At the r2SCAN level, NaGaH4 (Cmcm) shows a volume of 13 Å3/atom. When it is measured, the volume is 13.32 Å³/atom (diffraction).
At the r2SCAN level, Cd2GeS4 (I-42m) shows a volume of 25 Å3/atom.
At the HSE06 level, CuGaMg2S4 (Pmn2_1) shows a volume of 21 Å3/atom.
At the r2SCAN level, MnNi4Zn3 (R-3m) shows a ⟨ε2^inter⟩ (λ = 800–2500 nm) of 20.9, a volume-normalized absorption cross-section of a small spherical particle in water, averaged over λ = 700–1350 nm of 6.5 μm² per μm³ and a volume-normalized absorption cross-section of a small spherical particle in water, averaged over λ = 400–700 nm of 20.3 μm² per μm³.
According to G0W0 from r2SCAN, with spin-orbit coupling where it matters, averaged at 300 K, over all directions, Ca4BiI5 (C2/m) has an average effective mass of holes in one-shot GW of 0.669 m0.
According to r2SCAN+U, CaO12Ta4V (P1) has a thermal-conductivity-weighted median phonon mean free path Λ50 at 300 K (Boltzmann transport, r2SCAN with Hubbard U) of 20.4 nm and a four-phonon scattering fraction for heat-carrying modes at 300 K from the Boltzmann transport equation with r2SCAN+U of 11.5 %.
According to r2SCAN, TiVGeC (P-3m1) has a compression modulus of 183 GPa.
According to r2SCAN, HLaPdSi (P4/nmm) has a compression modulus of 81 GPa.
According to HSE06, β-Ag2MoO4 has a theoretical direct band gap of 3.60 eV. In the lab, it shows an optical gap of 3.38 eV (the highest of five samples, the lowest being 3.30 eV, at an unstated temperature, by diffuse reflectance, on a powder).
According to r2SCAN+rVV10, Cu3InTe4(111) (P-4m2) has a work function φ of 4.9 eV.
At the r2SCAN level, LuNi5(0001) (P6/mmm) shows an E_surf of 2.3 J/m^2.
At the PBEsol, with HSE06's band energies level, BaCdS2 (Pnma) shows an acoustic-mode share of the resistance to electron transport, to the nearest 5 percent of 0.00 %, an electron momentum relaxation time of 10 fs, a best-axis electron mobility from a full-matrix-element calculation of 67 cm²/Vs, an absolute value of the Seebeck coefficient S at n = 10¹⁸ cm⁻³ (n-type, same model) of 330 uV/K, an n-type density-of-states effective mass from HSE06 bands of 0.32 m0 and an n-type weighted mobility μn(md*/m0)^(3/2) of 10 cm²/Vs.
According to r2SCAN, C2GaTi4 (Cmcm) has a formation energy per atom of -0.8 eV per atom.
According to r2SCAN with spin-orbit coupling, InScTe3 (R3m) has an energy gap at the r²SCAN level with spin–orbit interaction of 0.56 eV.
At the r2SCAN+rVV10 level, Sr5Sn2As6 (Pbam) shows a compression modulus of 45 GPa.
According to r2SCAN, TcRu (P-6m2) has a density ρ of 11.95 g/cc, a signed distance to the hull of all other phases (positive above) of 15 meV atom⁻¹, a cohesive energy of 6.34 eV per atom and a DOS(EF) of 0.83 per eV per atom.
At the r2SCANh level, BaO9V4 (P2/c) shows a theoretical direct band gap of 1.88 eV, a density ρ of 4.82 g/cc and a signed distance to the hull of all other phases (positive above) of 1 meV atom⁻¹.
At the Boltzmann equation in r2SCAN+U level, AuCrO4 (P-1) shows a coherence fraction κC/κL at 300 K (r2SCAN+U, BTE) of 1.79 % and a mean phonon Γ/ω at 300 K (r2SCAN+U BTE) of 1.50 %.
According to Boltzmann equation in r2SCAN, As3O8Tl (P-3) has an off-diagonal share of the lattice thermal conductivity at 300 K from r2SCAN Boltzmann transport of 23.45 %, an anisotropy factor κ_lat(max)/κ_lat(min) at T = 300 K from the BTE with the r2SCAN meta-GGA of 3.66, a minimum principal component of κph(300 K) from the BTE at the r²SCAN level of 0.43 W m⁻¹ K⁻¹, a mean fractional phonon linewidth at T = 300 K from r²SCAN Boltzmann transport calculations of 7.96 %, a direction-averaged lattice contribution to the thermal conductivity at 300 K from Boltzmann transport theory at the r2SCAN level of 1.19 W m⁻¹ K⁻¹ and a mean phonon thermal conductivity κph at 300 K and 20 nm grain size calculated with the r2SCAN functional of 1.1 W m⁻¹ K⁻¹.
According to r2SCAN, the (100) surface of In3AlSb4 (P-43m) has an E_surf of 0.6 J/m^2.
According to r2SCAN, CrIr5Mo2 (Amm2) has a theoretical bandgap of 0.0 eV.
At the Eliashberg theory (on r2SCAN's linear response, with PBEsol's spin-orbit correction) level, hexagonal Laves phase Cr2Ta shows a r2SCAN superconducting coherence length in the clean limit, including any spin-orbit correction of 58 nm, a λ⟨ω²⟩ (r2SCAN, with any SOC correction) of 420 meV² and an ωln of 22.9 meV.
According to Boltzmann equation in the hybrid HSE06, with Ag's mass set to 197, Ag3SnP7 (P21/m) (temperature: 300, mass of: Ag, mass: 197.0) has an average lattice thermal conductivity at 300 K from the Boltzmann transport equation (HSE06, mass of one element changed) of 2.17 W m⁻¹ K⁻¹, a lattice thermal conductivity along the most conductive direction at 300 K from the Boltzmann transport equation (HSE06, atomic mass of one element changed) of 2.52 W m⁻¹ K⁻¹, a lowest directional κL at 300 K from the HSE06 phonon Boltzmann transport equation with one element's mass modified of 1.95 W m⁻¹ K⁻¹, a κL,max/κL,min at 300 K (HSE06 phonon BTE, mass of one element altered) of 1.29, a directionally averaged lattice thermal conductivity of the isotopically pure crystal at 300 K from the Boltzmann transport equation using HSE06, with an altered atomic mass for one element of 2.18 W m⁻¹ K⁻¹ and a mean relative phonon linewidth at 300 K (BTE, HSE06, one element's mass changed) of 1.65 %.
At the TASK level, N6Sr (Fddd) shows a theoretical Eg^dir − Eg (TASK) of 0.03 eV.